NaUO4 (space group R-3m, rhombohedral) / HSE06 / average volume per atom 13.4 Å3/atom [observed: volume 13.28 Å³/atom (diffraction)]
CuCrTe2 (space group Cm, monoclinic) / PBEsol+DMFT (remark: not the ground state) / largest lasting magnetic moment of any d shell in the paramagnetic regime 3.531 μ_B / largest instantaneous d-shell moment m_inst 3.723 μ_B
MoMnBr5 (space group C2/c, monoclinic) / GW (G0W0@r²SCAN) / theoretical bandgap 2.63 eV
Rh2MnIn (space group P4/mmm, tetragonal) / LDA / net magnetization 1.09 μB per atom